B11 TiCu, +3% biaxial strain parallel to (110) | r2SCAN | volume per atom 14.6 Å³ per atom; vs measured: unstrained TiCu (P4/nmm): volume 14.22 Å³/atom (diffraction)
KB2TaO6 [R-3] | HSE06 | calculated bandgap energy 5.10 eV
Pt6SnSb [Fm-3m] | PBEsol+SOC | calculated bandgap energy 0.00 eV
WRu3 [P63/mmc] | PBEsol | phonon-limited basal-plane resistivity at 300 K 31.43 uOhm cm | ρc (phonon-limited, 300 K) 15.36 uOhm cm | EPC constant λ 0.711 | electron mean free path (EMFP) at 300 K 3.776 nm
K3AlGa2O6 [C2/m] | r2SCAN | CBM effective mass 0.37 m0
Au2AgNiIn2 [P-4m2] | HSE06 (remark: doubtful: the cell is unstable against strain in DFT) | C11 80.25 GPa | C12 89.83 GPa | C13 77.54 GPa | C33 121.7 GPa | C44 22.95 GPa
MoTeS4 [P2/m] | LDA | magnetic moment per atom 0.07 μ_B/atom
ScNaTe2 [P-3m1] | evGW@r2SCAN | calculated Eg (direct) 3.148 eV